Within HSEsol, a (010)-oriented Al2 Si2 Sr3 surface [Immm] (9.5 Å thick layer) is found to have a calculated VBM–CBM gap of 0.00 eV.

Within HSEsol, a (110)-oriented Cr4 V1 W3 surface [P4/mmm] (8.4 Å thick layer) is found to have a calculated VBM–CBM gap of 0.00 eV.

Within HSE06+D3, ordered HfS₁.₅Te₀.₅ [Pm] is found to have a calculated VBM–CBM gap of 0.41 eV.

a (010)-oriented Ag2 Si1 Te3 surface [Imm2] (19.4 Å thick layer) was studied in HSEsol+SOC (remark: doubtful: the gap is so narrow that the bands may be crossed or inverted), where its calculated VBM–CBM gap equals 0.13 eV.

Within HSE06, Sc3AgIn2 [P4/mmm] is found to have a calculated VBM–CBM gap of 0.00 eV.

The (110) surface of Co2ZnGe [P4/mmm] (10.0 Å film) was studied in r²SCAN+rVV10, where its calculated VBM–CBM gap equals 0.00 eV.

The (100) surface of Ti2Pd3 [Cmcm] (14.1 Å film) was studied in PBEsol, where its calculated VBM–CBM gap equals 0.00 eV.

a (110)-oriented Ba2 Mg1 O6 S1 surface [Fm3̄m] (11.0 Å thick layer) was studied in HSE06@PBE, where its calculated VBM–CBM gap equals 3.00 eV.

Within LAK, ordered PbSe₀.₃₇₅Te₀.₆₂₅ [P2/m] is found to have a calculated VBM–CBM gap of 1.08 eV.

Within HSE06, a (001)-oriented alpha-BaCu₂S₂ surface (5.1 Å thick layer) is found to have a calculated VBM–CBM gap of 1.81 eV. Experiment gives bulk BaCu2S2 (α, Pnma) a band gap of 2.3 eV.

a (100)-oriented Cu2 Si2 U1 surface [I4/mmm] (3.9 Å thick layer) was studied in PBEsol, where its calculated VBM–CBM gap equals 0.00 eV. In experiments on bulk Cu2 Si2 U1 (I4/mmm), the band gap is 0 eV (a metal, no gap).

The (001) surface of SrNbO3 [Pnma] (11.3 Å film) was studied in HSE06, where its calculated VBM–CBM gap equals 0.00 eV.

An atomically thin sheet of ordered In₂S₁.₅Se₁.₅ [Pm] (layer number N = 1) was studied in HSE06+D3(BJ), where its calculated VBM–CBM gap equals 1.17 eV.

Within PBEsol, a slab model of the (010) surface of Ag2 Ba4 N1 (approximately 12 Å thick, indexed in the ordered unit cell, with Ca on the outermost Ba sites) is found to have a calculated VBM–CBM gap of 0.00 eV.

Within PBEsol, La1 Ni2 Zn5 [Immm] is found to have a calculated VBM–CBM gap of 0.00 eV.

BaIrIn2 [R3m] was studied in HSEsol, where its calculated VBM–CBM gap equals 0.00 eV.

a (101̄0)-oriented Pd2 Rh1 Sn3 Y3 surface [P6̄2m] (19.5 Å thick layer) was studied in r²SCAN+SOC, where its calculated VBM–CBM gap equals 0.00 eV.

Within HSE06, Fe2Ni3Cu [P4/mmm] is found to have a calculated VBM–CBM gap of 0.00 eV.

Within HSE06, a (010)-oriented Lu1 O2 surface [C2/m] (5.3 Å thick layer) is found to have a calculated VBM–CBM gap of 3.36 eV.

ordered Cd₀.₅Hg₀.₅S [Fdd2] was studied in HSE06, where its calculated VBM–CBM gap equals 1.25 eV.

A (001) film of Au6Ag5In (about 12 Å thick ({110} on the underlying tetragonal axes)) was studied in HISS, where its calculated VBM–CBM gap equals 0.00 eV.

Within HISS+SOC, a (100)-oriented Ge1 Ir1 surface [Pnma] (11.1 Å thick layer) is found to have a calculated VBM–CBM gap of 0.00 eV. Experimentally, bulk Ge1 Ir1 (Pnma) has a band gap of 0 eV (a metal, no gap).

a (100)-oriented Si2 U1 surface [I4₁/amd] (7.7 Å thick layer) was studied in HSEsol, where its calculated VBM–CBM gap equals 0.00 eV.

Al1 Ga1 Se4 Zn1 [Imma] was studied in r²SCAN, where its calculated VBM–CBM gap equals 0.99 eV.

Within PBEsol+DMFT, the (101) surface of Cr3Mn4 [I4/mmm] (8.2 Å film) is found to have a calculated VBM–CBM gap of 0.00 eV.

Ca1 Cs1 I1 O6 Sr1 [R3] was studied in HSEsol, where its calculated VBM–CBM gap equals 4.25 eV.

Within HSE06, the (11-20) surface of ZrNb2MoN4 [P3m1] (4.5 Å film) is found to have a calculated VBM–CBM gap of 0.00 eV.

a (100)-oriented Ag2 In1 Mg2 surface [P4/mbm] (11.3 Å thick layer) was studied in r²SCAN, where its calculated VBM–CBM gap equals 0.00 eV.

a (110)-oriented ordered CdS₀.₅Se₀.₅ surface [I4̄2d] (6.3 Å thick layer) was studied in HSE06, where its calculated VBM–CBM gap equals 2.50 eV.

An atomically thin sheet of C1 I2 Y2 [R3̄m] (layer number N = 1) was studied in HSEsol, where its calculated VBM–CBM gap equals 1.14 eV.

Hf1 Sb1 Ti2 [Cmcm] was studied in r²SCAN+D3(BJ)-ATM, where its calculated VBM–CBM gap equals 0.00 eV.

Within optB88-vdW, Ag3 Au5 Sn1 [Imm2] is found to have a calculated VBM–CBM gap of 0.00 eV.